Calculated properties

With the learned potential PET-MAD, at its own relaxed structure and not DFT's, we obtain for MgSc2O4 in Fd-3m an equilibrium volume predicted by a machine-learned interatomic potential of 11.94 Å^3/atom, a formation energy from a machine learning potential at its own optimized geometries of -3.582 eV atom⁻¹ and a ΔE_MLIP vs. competing phases (all phases MLIP-relaxed) of 41 meV atom⁻¹.

Calculations on BeP in P42/mnm, #136 with the learned potential PET-MAD, at its own relaxed structure and not DFT's yield an equilibrium volume predicted by a machine-learned interatomic potential of 14.29 Å^3/atom, a formation energy from a machine learning potential at its own optimized geometries of -0.361 eV atom⁻¹ and a ΔE_MLIP vs. competing phases (all phases MLIP-relaxed) of -1 meV atom⁻¹.

With the learned potential PET-OMATPES, at its own relaxed structure and not DFT's, we obtain for YNi2F7 in Cmc21, #36 an equilibrium volume predicted by a machine-learned interatomic potential of 11.33 Å^3/atom, a formation energy from a machine learning potential at its own optimized geometries of -3.036 eV atom⁻¹ and a ΔE_MLIP vs. competing phases (all phases MLIP-relaxed) of 114 meV atom⁻¹.

Calculations on Ba3LaCuAs4 in P21/c, #14 with the learned potential PET-MAD, at its own relaxed structure and not DFT's yield an equilibrium volume predicted by a machine-learned interatomic potential of 30.94 Å^3/atom, a formation energy from a machine learning potential at its own optimized geometries of -1.088 eV atom⁻¹ and a ΔE_MLIP vs. competing phases (all phases MLIP-relaxed) of 212 meV atom⁻¹.

Calculations on HfFeAs2 in Pnma, #62 with the learned potential PET-OMATPES, at its own relaxed structure and not DFT's yield an equilibrium volume predicted by a machine-learned interatomic potential of 18.30 Å^3/atom, a formation energy from a machine learning potential at its own optimized geometries of -0.506 eV atom⁻¹ and a ΔE_MLIP vs. competing phases (all phases MLIP-relaxed) of 129 meV atom⁻¹.

Calculations on AuGeN in P21/m, #11 with the learned potential PET-MAD, at its own relaxed structure and not DFT's yield an equilibrium volume predicted by a machine-learned interatomic potential of 15.07 Å^3/atom, a formation energy from a machine learning potential at its own optimized geometries of -0.028 eV atom⁻¹ and a ΔE_MLIP vs. competing phases (all phases MLIP-relaxed) of 64 meV atom⁻¹.

With the learned potential PET-MAD, at its own relaxed structure and not DFT's, we obtain for Sr3As2 in P-4m2, #115 an equilibrium volume predicted by a machine-learned interatomic potential of 33.58 Å^3/atom, a formation energy from a machine learning potential at its own optimized geometries of -1.283 eV atom⁻¹ and a ΔE_MLIP vs. competing phases (all phases MLIP-relaxed) of 79 meV atom⁻¹. In experiments on Sr3As2 (phase not stated), the formation enthalpy is -147.3 kcal/mol (298 K).

With the learned potential PET-OMATPES, at its own relaxed structure and not DFT's, we obtain for Cr3Si10 in P-1 an equilibrium volume predicted by a machine-learned interatomic potential of 14.11 Å^3/atom, a formation energy from a machine learning potential at its own optimized geometries of -0.048 eV atom⁻¹ and a ΔE_MLIP vs. competing phases (all phases MLIP-relaxed) of 185 meV atom⁻¹.

With the learned potential PET-MAD, at its own relaxed structure and not DFT's, we obtain for Cu3Te in P-3m1, #164 an equilibrium volume predicted by a machine-learned interatomic potential of 18.80 Å^3/atom, a formation energy from a machine learning potential at its own optimized geometries of 0.122 eV atom⁻¹ and a ΔE_MLIP vs. competing phases (all phases MLIP-relaxed) of 176 meV atom⁻¹.

Calculations on Ca4Al4C7 in P2/m, #10 with the learned potential PET-MAD, at its own relaxed structure and not DFT's yield an equilibrium volume predicted by a machine-learned interatomic potential of 14.03 Å^3/atom, a formation energy from a machine learning potential at its own optimized geometries of -0.254 eV atom⁻¹ and a ΔE_MLIP vs. competing phases (all phases MLIP-relaxed) of 62 meV atom⁻¹.

Calculations on La3Ge2 in P4/nmm, #129 with the learned potential PET-MAD, at its own relaxed structure and not DFT's yield an equilibrium volume predicted by a machine-learned interatomic potential of 30.54 Å^3/atom, a formation energy from a machine learning potential at its own optimized geometries of -0.762 eV atom⁻¹ and a ΔE_MLIP vs. competing phases (all phases MLIP-relaxed) of 142 meV atom⁻¹.

With the learned potential PET-MAD, at its own relaxed structure and not DFT's, we obtain for Ti3NbAs5 in R3m an equilibrium volume predicted by a machine-learned interatomic potential of 18.33 Å^3/atom, a formation energy from a machine learning potential at its own optimized geometries of -0.840 eV atom⁻¹ and a ΔE_MLIP vs. competing phases (all phases MLIP-relaxed) of 79 meV atom⁻¹.

With the learned potential PET-MAD, at its own relaxed structure and not DFT's, we obtain for InB in C2/m, #12 an equilibrium volume predicted by a machine-learned interatomic potential of 18.62 Å^3/atom, a formation energy from a machine learning potential at its own optimized geometries of 0.218 eV atom⁻¹ and a ΔE_MLIP vs. competing phases (all phases MLIP-relaxed) of 218 meV atom⁻¹.

Calculations on BaCu2 in P-3m1, #164 with the learned potential PET-MAD, at its own relaxed structure and not DFT's yield an equilibrium volume predicted by a machine-learned interatomic potential of 28.98 Å^3/atom, a formation energy from a machine learning potential at its own optimized geometries of 0.050 eV atom⁻¹ and a ΔE_MLIP vs. competing phases (all phases MLIP-relaxed) of 98 meV atom⁻¹.

Calculations on BaAu in Cmcm, #63 with the learned potential PET-MAD, at its own relaxed structure and not DFT's yield an equilibrium volume predicted by a machine-learned interatomic potential of 33.26 Å^3/atom, a formation energy from a machine learning potential at its own optimized geometries of -0.831 eV atom⁻¹ and a ΔE_MLIP vs. competing phases (all phases MLIP-relaxed) of -31 meV atom⁻¹. When BaAu (Pnma) is measured, the volume is 32.83 Å³/atom (diffraction).

With the learned potential PET-MAD, at its own relaxed structure and not DFT's, we obtain for TiO2 in C2, #5 an equilibrium volume predicted by a machine-learned interatomic potential of 11.20 Å^3/atom, a formation energy from a machine learning potential at its own optimized geometries of -3.250 eV atom⁻¹ and a ΔE_MLIP vs. competing phases (all phases MLIP-relaxed) of 90 meV atom⁻¹. When TiO2 (P42/mnm) is measured, the volume is 10.41 Å³/atom (diffraction). When TiO2 (TiO2 type) is measured, the formation enthalpy is -945 kJ/mol.

Calculations on SrLaAl in P21/m with the learned potential PET-MAD, at its own relaxed structure and not DFT's yield an equilibrium volume predicted by a machine-learned interatomic potential of 35.51 Å^3/atom, a formation energy from a machine learning potential at its own optimized geometries of -0.230 eV atom⁻¹ and a ΔE_MLIP vs. competing phases (all phases MLIP-relaxed) of 74 meV atom⁻¹.

With the learned potential PET-MAD, at its own relaxed structure and not DFT's, we obtain for Sr2Zn2SiN4 in Ibam, #72 an equilibrium volume predicted by a machine-learned interatomic potential of 19.82 Å^3/atom, a formation energy from a machine learning potential at its own optimized geometries of -0.745 eV atom⁻¹ and a ΔE_MLIP vs. competing phases (all phases MLIP-relaxed) of 122 meV atom⁻¹.

With the learned potential PET-MAD, at its own relaxed structure and not DFT's, we obtain for SrIn2GeO6 in P21/c, #14 an equilibrium volume predicted by a machine-learned interatomic potential of 14.14 Å^3/atom, a formation energy from a machine learning potential at its own optimized geometries of -2.122 eV atom⁻¹ and a ΔE_MLIP vs. competing phases (all phases MLIP-relaxed) of 90 meV atom⁻¹.

Calculations on ScGeNbO6 in P-1, #2 with the learned potential PET-MAD, at its own relaxed structure and not DFT's yield an equilibrium volume predicted by a machine-learned interatomic potential of 12.04 Å^3/atom, a formation energy from a machine learning potential at its own optimized geometries of -2.770 eV atom⁻¹ and a ΔE_MLIP vs. competing phases (all phases MLIP-relaxed) of 82 meV atom⁻¹.

Calculations on Cu2RuTe3 in Cm, #8 with the learned potential PET-MAD, at its own relaxed structure and not DFT's yield an equilibrium volume predicted by a machine-learned interatomic potential of 20.75 Å^3/atom, a formation energy from a machine learning potential at its own optimized geometries of -0.180 eV atom⁻¹ and a ΔE_MLIP vs. competing phases (all phases MLIP-relaxed) of 53 meV atom⁻¹.

With the learned potential PET-MAD, at its own relaxed structure and not DFT's, we obtain for BaTeO3 in Cm, #8 an equilibrium volume predicted by a machine-learned interatomic potential of 18.21 Å^3/atom, a formation energy from a machine learning potential at its own optimized geometries of -1.984 eV atom⁻¹ and a ΔE_MLIP vs. competing phases (all phases MLIP-relaxed) of 104 meV atom⁻¹. When BaTeO3 (P21/m) is measured, the volume is 18.76 Å³/atom (diffraction).

With the learned potential PET-OMATPES, at its own relaxed structure and not DFT's, we obtain for Zr2AgSi in P-1, #2 an equilibrium volume predicted by a machine-learned interatomic potential of 18.95 Å^3/atom, a formation energy from a machine learning potential at its own optimized geometries of -0.587 eV atom⁻¹ and a ΔE_MLIP vs. competing phases (all phases MLIP-relaxed) of 36 meV atom⁻¹.

With the learned potential PET-MAD, at its own relaxed structure and not DFT's, we obtain for AgSe in P21/c, #14 an equilibrium volume predicted by a machine-learned interatomic potential of 23.72 Å^3/atom, a formation energy from a machine learning potential at its own optimized geometries of -0.080 eV atom⁻¹ and a ΔE_MLIP vs. competing phases (all phases MLIP-relaxed) of 44 meV atom⁻¹.

Calculations on Ni2ZrCN4 in Pm, #6 with the learned potential PET-OMATPES, at its own relaxed structure and not DFT's yield an equilibrium volume predicted by a machine-learned interatomic potential of 13.92 Å^3/atom, a formation energy from a machine learning potential at its own optimized geometries of -0.411 eV atom⁻¹ and a ΔE_MLIP vs. competing phases (all phases MLIP-relaxed) of 151 meV atom⁻¹.

With the learned potential PET-MAD, at its own relaxed structure and not DFT's, we obtain for Mo20Ge17 in P2/m an equilibrium volume predicted by a machine-learned interatomic potential of 15.40 Å^3/atom, a formation energy from a machine learning potential at its own optimized geometries of 0.001 eV atom⁻¹ and a ΔE_MLIP vs. competing phases (all phases MLIP-relaxed) of 147 meV atom⁻¹.

Calculations on NiGeAs2 in P-1, #2 with the learned potential PET-OMATPES, at its own relaxed structure and not DFT's yield an equilibrium volume predicted by a machine-learned interatomic potential of 19.00 Å^3/atom, a formation energy from a machine learning potential at its own optimized geometries of -0.061 eV atom⁻¹ and a ΔE_MLIP vs. competing phases (all phases MLIP-relaxed) of 158 meV atom⁻¹.

Calculations on NbGe2 in Cmcm, #63 with the learned potential PET-MAD, at its own relaxed structure and not DFT's yield an equilibrium volume predicted by a machine-learned interatomic potential of 16.52 Å^3/atom, a formation energy from a machine learning potential at its own optimized geometries of -0.239 eV atom⁻¹ and a ΔE_MLIP vs. competing phases (all phases MLIP-relaxed) of 92 meV atom⁻¹. When NbGe2 (P6222) is measured, the formation enthalpy is -20.8 kcal/mol, or -0.301 eV/atom (298 K).

With the learned potential PET-OMATPES, at its own relaxed structure and not DFT's, we obtain for Ba2NiGe2P5 in C2/m an equilibrium volume predicted by a machine-learned interatomic potential of 22.40 Å^3/atom, a formation energy from a machine learning potential at its own optimized geometries of -0.552 eV atom⁻¹ and a ΔE_MLIP vs. competing phases (all phases MLIP-relaxed) of 193 meV atom⁻¹.

With the learned potential PET-MAD, at its own relaxed structure and not DFT's, we obtain for YB in Pnma, #62 an equilibrium volume predicted by a machine-learned interatomic potential of 17.82 Å^3/atom, a formation energy from a machine learning potential at its own optimized geometries of -0.478 eV atom⁻¹ and a ΔE_MLIP vs. competing phases (all phases MLIP-relaxed) of 30 meV atom⁻¹.

With the learned potential PET-OMat, at its own relaxed structure and not DFT's, we obtain for SrTmSi2 in Cmcm, #63 an equilibrium volume predicted by a machine-learned interatomic potential of 23.70 Å^3/atom, a formation energy from a machine learning potential at its own optimized geometries of -0.513 eV atom⁻¹ and a ΔE_MLIP vs. competing phases (all phases MLIP-relaxed) of 129 meV atom⁻¹.

Calculations on NbN2 in C2/m, #12 with the learned potential PET-MAD, at its own relaxed structure and not DFT's yield an equilibrium volume predicted by a machine-learned interatomic potential of 16.05 Å^3/atom, a formation energy from a machine learning potential at its own optimized geometries of -0.764 eV atom⁻¹ and a ΔE_MLIP vs. competing phases (all phases MLIP-relaxed) of 201 meV atom⁻¹.